Calculated properties

According to r2SCAN+rVV10, FeRbSe2 (space group C2/c) has a hole mass (at 13° from c) of 0.63 m_e, a hole mass (along b) of 1.0 m_e and a hole mass (at 13° from the normal to the bc plane) of 4.7 m_e.

At the r2SCAN+U+rVV10 level, Mn2NaRb3Cl8 (space group P-3m1) shows a hole mass (in the ab plane) of 2.7 m_e.

At the DFT-r2SCAN level, PdLaKO3 (space group C2/m) shows a hole mass (along b) of 1.2 m_e and a hole mass (along c) of 12 m_e.

According to DFT-r2SCAN, ZnS (space group P3m1) has a hole mass (in the ab plane) of 1.1 m_e and a hole mass (along c) of 3.3 m_e. When ZnS (P63mc) is measured, the hole mass is 1.4 m_e (along c, top). When ZnS (wurtzite, P63mc) is measured, the hole mass is 0.48 m_e (in the basal plane, A valence band).

At the r2SCAN+rVV10 level, CaMg(HAsO4)2·2H2O (space group P-1) shows a hole mass (at 6° from [110]) of 8.3 m_e and a hole mass (at 4° from [1−10]) of 13 m_e.

At the DFT-r2SCAN level, PdPbKF6 (space group Imma) shows a hole mass (along b) of 0.90 m_e, a hole mass (along c) of 5.9 m_e and a hole mass (along a) of 11 m_e.

According to DFT-r2SCAN, Cu2TlO4 (space group C2/c) has a hole mass (at 20° from the normal to the ab plane) of 2.6 m_e, a hole mass (along b) of 3.9 m_e and a hole mass (at 20° from a) of 11 m_e.

According to DFT-r2SCAN, La2GeO4Se (space group Pbcm) has a hole mass (along b) of 0.37 m_e and a hole mass (along a) of 7.2 m_e.

According to r2SCAN+rVV10, CsNaLiBr3 (space group Cmcm) has a hole mass (along b) of 4.8 m_e, a hole mass (along a) of 4.8 m_e and a hole mass (along c) of 6.7 m_e.

At the r2SCAN+rVV10 level, IBrCl2 (space group P-1) shows a hole mass (at 19° from [101]) of 1.1 m_e, a hole mass (at 14° from [1−1−1]) of 2.9 m_e and a hole mass (at 26° from the normal to the ac plane) of 6.1 m_e.

According to DFT-r2SCAN, Sn3SrO4 (space group P-62c) has a hole mass (in the ab plane) of 1.7 m_e and a hole mass (along c) of 0.90 m_e.

According to r2SCAN+rVV10, MgCeTl2Se4 (space group P2/m) has a hole mass (at 6° from the normal to the ab plane) of 0.32 m_e, a hole mass (at 6° from a) of 1.7 m_e and a hole mass (along b) of 1.7 m_e.

According to r2SCAN+rVV10, C15H14O2S (space group P-1) has a hole mass (at 4° from a) of 3.1 m_e, a hole mass (at 4° from the normal to the ac plane) of 22 m_e and a hole mass (at 3° from c) of 41 m_e.

At the r2SCAN+rVV10 level, Ba(SH)2 (barium hydrosulfide) (space group P-3m1) shows a hole mass (in the ab plane) of 1.1 m_e and a hole mass (along c) of 1.4 m_e.

According to r2SCAN+U, RuCoLaSrO6 (space group Pc) has a hole mass (at 2° from a) of 3.4 m_e, a hole mass (along b) of 3.6 m_e and a hole mass (at 2° from the normal to the ab plane) of 43 m_e.

At the r2SCAN+rVV10 level, SnF4 (tin(IV) fluoride) (space group P21/c) shows a hole mass (along b) of 6.7 m_e, a hole mass (at 10° from the normal to the bc plane) of 7.8 m_e and a hole mass (at 10° from c) of 14 m_e.